formula & space group & case & functional & remark & volume per atom [Å³ per atom] & lab value \\
\hline
Fe7 Ni1 & P2/m & - & DFT (PBEsol) & - & 10.9 & - \\
Nb1 Te2 & P$\bar{6}$m2 & -2% axial strain in the [1$\bar{1}$00] direction & rVV10 & - & 27.5 & unstrained Nb1 Te2 (C2/m): volume = 26.20 Å³/atom (diffraction) \\
La1 O2 & Fm$\bar{3}$m & - & r2SCAN meta-GGA & - & 15.8 & - \\
Co6 Ge1 Mn5 & Immm & -2% axial strain in the [001] direction & DFT (PBEsol) & - & 11.1 & - \\
C2 Si7 Sn1 & Cm & +0.8% isotropic strain within the (001) plane & MACE-MPA-0 (machine-learned potential) & - & 17.4 & - \\
Ru7 V1 & Fm$\bar{3}$m & - & MACE-MPA-0 (machine-learned potential) & - & 14.0 & - \\
Cr1 Ti2 & I4/mmm & -3% isotropic strain within the (001) plane & r2SCAN meta-GGA & - & 14.7 & - \\
HfV8Mo2W & P3m1 & at 5 GPa & DFT (PBEsol) & - & 14.0 & - \\
Bi3 Cu3 Se1 Te5 & Cm & - & r2SCAN meta-GGA & doubtful: the cells may differ in a second way, such as a distortion that only some of them made, so their differences needn't come from the stated change & 28.8 & - \\
C$_{14}$H$_{14}$B$_{2}$N$_{2}$O$_{12}$Pt & P$\bar{1}$ & - & rVV10 & - & 9.8 & volume = 10.03 Å³/atom (173 K, diffraction) \\
Ge1 O5 Sc2 & C2/c & +1% axial strain in the [010] direction & rigid-ion Morse (force field) & - & 12.7 & unstrained Ge1 O5 Sc2 (C2/c): volume = 12.69 Å³/atom (diffraction) \\
Cd2 Hf1 O6 Ti1 & R3 & - & DFT (PBEsol) & - & 12.4 & - \\